{"compound": "cesium iodide (CsI)", "system": "(001)-cut slab, ~12 Å thick, outermost Cs replaced by Rb", "method": "HSE06@PBE", "calculated VBM–CBM gap [eV]": 4.6}
{"compound": "SiGeO4", "space_group": "No. 20", "method": "HSE06+D3(BJ)", "calculated VBM–CBM gap [eV]": 6.4}
{"compound": "Ba3Sr2CdO6", "space_group": "Pmmm", "method": "PBE+D3", "calculated VBM–CBM gap [eV]": 0.9}
{"compound": "tetragonal BiOBr", "space_group": "P4/nmm", "method": "PBE+D3(BJ)", "calculated VBM–CBM gap [eV]": 2.2, "measured": "band gap = 2.92 eV (experimental value quoted from Springer Materials)"}
{"compound": "InBP2(11-20) surface", "space_group": "No. 160", "system": "9.1 Å thick", "method": "revPBE", "calculated VBM–CBM gap [eV]": 0.3}
{"compound": "Sb4Se3Te3", "space_group": "No. 12", "system": "two-dimensional crystal, 2-layer stack", "method": "HSE06+D3(BJ)", "calculated VBM–CBM gap [eV]": 0.7, "measured": "bulk Sb2Se1.5Te1.5 (alloy): optical gap = 0.09 eV (optical properties)"}
{"compound": "Al2PSb(11-20) surface", "space_group": "No. 156", "system": "4.1 Å thick", "method": "HSEsol", "calculated VBM–CBM gap [eV]": 2.3}
{"compound": "TaSnSe2S2", "space_group": "Pm", "method": "PBE+D3(BJ)", "calculated VBM–CBM gap [eV]": 0.0}
{"compound": "3R-MoSe2", "space_group": "R3m", "method": "PBE", "calculated VBM–CBM gap [eV]": 0.7, "measured": "MoSe2 (3-layer polytype, R3m): optical gap = 1.4 eV (nanostructure, 2 layers, 4 K, photoluminescence)"}
{"compound": "CoFe3(010) surface", "space_group": "No. 65", "system": "8.1 Å thick", "method": "r2SCAN", "calculated VBM–CBM gap [eV]": 0.0}
{"compound": "Rh3Si2", "system": "(0001)-cut slab, ~10 Å thick, outermost Rh replaced by Pt", "method": "PBEsol", "calculated VBM–CBM gap [eV]": 0.0}
{"compound": "Hf2GeSiO8", "space_group": "No. 5", "method": "LDA", "calculated VBM–CBM gap [eV]": 4.5}
{"compound": "GaInS2", "space_group": "No. 164", "method": "r2SCAN+D3(BJ)", "calculated VBM–CBM gap [eV]": 1.4}
{"compound": "B1 zinc(II) oxide", "method": "HSE06@PBE", "calculated VBM–CBM gap [eV]": 2.7, "measured": "ZnO (wurtzite, P63mc): band gap = 3.37 eV (bulk)"}
{"compound": "ZnHg2Te3(010) surface", "space_group": "No. 44", "system": "6.9 Å thick", "method": "HSEsol", "calculated VBM–CBM gap [eV]": 1.7}
{"compound": "copper chromium disulfide (CuCrS2)", "space_group": "No. 160", "method": "PBEsol", "remark": "doubtful: the gap is so narrow that the bands may be crossed or inverted", "calculated VBM–CBM gap [eV]": 0.1, "measured": "CuCrS2 (R3m): band gap = 0.83 eV (nanostructure, UV-vis-NIR absorption)"}
{"compound": "alpha-silver difluoride", "space_group": "No. 61", "system": "two-dimensional crystal, 2-layer stack", "method": "vdW-DF", "calculated VBM–CBM gap [eV]": 0.0, "measured": "bulk AgF2 (alpha-AgF2, Pbca): band gap = 2.2 eV (ceramic, spectroscopic ellipsometry)"}
{"compound": "HfSiC2", "space_group": "P3m1", "method": "GLLB-SC", "calculated VBM–CBM gap [eV]": 2.2}
{"compound": "MoZrTe8", "space_group": "No. 89", "method": "PBEsol", "calculated VBM–CBM gap [eV]": 0.0}
{"compound": "BiSb3Se2Te4", "space_group": "No. 6", "system": "two-dimensional crystal, 2-layer stack", "method": "HSE06@PBE", "calculated VBM–CBM gap [eV]": 0.6}
{"compound": "copper (Cu)", "system": "(111)-cut slab, ~10 Å thick, outermost Cu replaced by Ni", "method": "LDA", "calculated VBM–CBM gap [eV]": 0.0}
{"compound": "Hg3SSeTe(11-20) surface", "space_group": "No. 156", "system": "8.9 Å thick", "method": "HSE06", "calculated VBM–CBM gap [eV]": 1.3}
{"compound": "NbVO5", "space_group": "No. 26", "method": "TPSS", "calculated VBM–CBM gap [eV]": 1.5}
{"compound": "2H-copper gallium oxide", "space_group": "No. 194", "method": "B3LYP+D4", "calculated VBM–CBM gap [eV]": 3.1, "measured": "CuGaO2 (phase not stated): optical gap = 3.6 eV (direct absorption edge, at F and L points)"}
{"compound": "AlIn2Ga3As6", "space_group": "P31m", "method": "PBEsol", "remark": "doubtful: the gap is so narrow that the bands may be crossed or inverted", "calculated VBM–CBM gap [eV]": 0.1}
{"compound": "Cu3Ni2(100) surface", "space_group": "No. 12", "system": "7.2 Å thick", "method": "r2SCAN+rVV10", "calculated VBM–CBM gap [eV]": 0.0}
{"compound": "In2PSb(11-20) surface", "space_group": "No. 156", "system": "17.8 Å thick", "method": "r2SCAN", "calculated VBM–CBM gap [eV]": 0.4}
{"compound": "wurtzite GaP", "space_group": "P63mc", "system": "(10-10) surface, 13.4 Å film", "method": "HSE06@PBE", "calculated VBM–CBM gap [eV]": 2.1, "measured": "GaP (P63mc): band gap = 2.19 eV (nanostructure, film, 10 K, photoluminescence excitation)"}
{"compound": "AgNa5Li2O4", "space_group": "No. 12", "method": "HSE06@PBE", "calculated VBM–CBM gap [eV]": 2.4}
{"compound": "In2GaScAl2N6", "space_group": "Cm", "method": "PBE", "calculated VBM–CBM gap [eV]": 1.7}
{"compound": "Ge2Si3(100) surface", "space_group": "No. 12", "system": "film thickness: 5.7 Å, termination: H", "method": "HSE06@PBE", "calculated VBM–CBM gap [eV]": 2.3}
{"compound": "Al4CuPt(11-20) surface", "space_group": "No. 166", "system": "6.2 Å thick", "method": "optB88-vdW", "calculated VBM–CBM gap [eV]": 0.0}